Computed values

## marcasite-type RuP2
HSE results
calculated smallest valence-to-conduction band separation at the same k-point: 1.78 eV

## HfLi2TeO6 (space group R3, rhombohedral)
HSE results
calculated smallest valence-to-conduction band separation at the same k-point: 5.50 eV
calculated Eg (with SOC): 5.11 eV
lab value: band gap 3.98 eV (powder)